First-principles data

| Compound | Space group | System | Functional | Result | observed |
|---|---|---|---|---|---|
| Pb2CdI6 | P-31m | - | r2SCAN+D3(BJ) | atomic volume 41.1 Å3/atom | - |
| SiSn | R-3m | - | DFT-LDA | D(E) averaged from about 0.2 eV below to about 0.2 eV above E_F 0.228 states/eV per atom; average v_F 4.619 10⁵ m/s | - |
| rhombohedral lanthanum iron oxide | R-3c, No. 167 | [0001] axis strained uniaxially by -3% | PET-OMat-S (machine-learned potential) | atomic volume 12.3 Å3/atom | unstrained LaFeO3 (Pnma): volume 12.14 Å³/atom (275 K, diffraction) |
| IrPt4 | I4/m, No. 87 | - | WC | D(E) averaged from about 0.4 eV below to about 0.4 eV above E_F 1.413 states/eV per atom | - |